Computed values

PBEsol gives Al substituting for Zn in CdZnAsI (R3m) (1 in 7) (remark: doubtful) a c-axis lattice parameter of 21.32 Å.
PBEsol predicts that Cs$_4$BrCl$_3$ (Im$\bar{3}$m, No. 229) has a m$_h$* (harmonic average over directions) of 1.093 m₀, a Voigt–Reuss–Hill shear modulus of 10.40 GPa, a Young's modulus E in the Hill approximation of 26.09 GPa, a maximum phonon frequency at Γ (simulation cell) of 105.6 cm⁻¹, an enthalpy of mixing ΔH$_{mix}$ from the Pm$\bar{3}$m end members CsCl and CsBr of 6.188 meV per atom and a VRH Poisson's ratio of 0.254.
PBE gives Fe incorporated on the Ir sublattice in A15 Ti$_3$Ir (1 in 8) a substitutional energy of 2.2 eV.
Experiment gives bulk AlH3 (R-3c) an optical gap of 3.72 eV (powder, UV-vis diffuse reflectance absorption edge). HSE06@PBE predicts that α-aluminium hydride(11$\bar{2}$0) (9.0 Å film) has a calculated minimum vertical band gap of 3.373 eV.
r²SCAN predicts that a neutral Mg vacancy in MgLaGa (P31m) (27-atom cell) has a N(E) within ~0.4 eV of E$_F$ of 0.492 states/eV per atom.
PBE predicts that Bi$_2$SbAs$_3$ (Cm, No. 8) has a density of 7.379 g/cc, an average nearest-neighbor distance of 2.703 Å, an a-axis lattice constant of 8.052 Å, a unit cell dimension b of 12.52 Å, a c-axis lattice parameter of 7.230 Å and a β (conventional cell) of 109.3 °.
PBEsol predicts that a neutral N vacancy (next to 6 Sc) in YSc$_2$In$_2$N$_5$ (R$\bar{3}$m, No. 166) (30-atom cell) has a mean radial shift ⟨Δr⟩ of the defect's first neighbours (negative if inward) of 0.114 Å and a maximum host-atom displacement of 0.120 Å.
r²SCAN gives Sc$_3$AlN$_4$ (Cmmm, No. 65) a calculated widest band gap in the vicinity of the Fermi level of 0.672 eV and a calculated E$_{gap}$ (HOMO-LUMO) of 0.672 eV.
PBEsol gives the (10-10) surface of Pb5Sb (R32) (3.4 Å film) (remark: doubtful) a N(E) within ~0.2 eV of E$_F$ of 0.531 states/eV per atom.
PBEsol predicts that Al$_2$NP (R3m, No. 160) has a lowest q = 0 optical phonon frequency ν$_{opt}$ (minus sign if imaginary) of 147.5 cm⁻¹.
PBE predicts that ZrSnSi2O8 (Cm) has a calculated E$_{gap}$ of 3.5 eV.
MACE-MPA-0 (machine-learned potential) predicts that Pb incorporated on the In sublattice (site 2 of 2) in In$_2$Ga$_3$As$_5$ (Cm, No. 8) (1 in 6) has a substitutional energy of 1.0 eV.
r²SCAN+rVV10 gives Ge$_2$SiC(11$\bar{2}$0) (P3m1, No. 156) (3.5 Å film) an E$_{vac}$ − E$_{CBM}$ of 4.4 eV.
r²SCAN predicts that IrGe (Pnma, No. 62) has a N(E) within ~0.2 eV of E$_F$ of 0.510 states/eV per atom.
LDA gives NiAs-type nickel(II) selenide(10$\bar{1}$0) (9.4 Å film) a N(E) within ~0.2 eV of E$_F$ of 0.612 states/eV per atom.
SevenNet-l3i5 (machine-learned potential) gives MoFeAl$_6$(010) (C2/m, No. 12) (7.3 Å film) a surface energy of 1.5 J/m².